Computed values

magnesium cadmium telluride (Mg3CdTe4) (space group P-43m) / HSE06 / computed direct gap E_g^dir: 2.76 eV [experiment: Mg3CdTe4 (alloy, F-43m): band gap 2.8 eV (film)]
strontium actinium sulfide (SrAc2S4) (space group Cmcm) / HSE06 / computed direct gap E_g^dir: 2.75 eV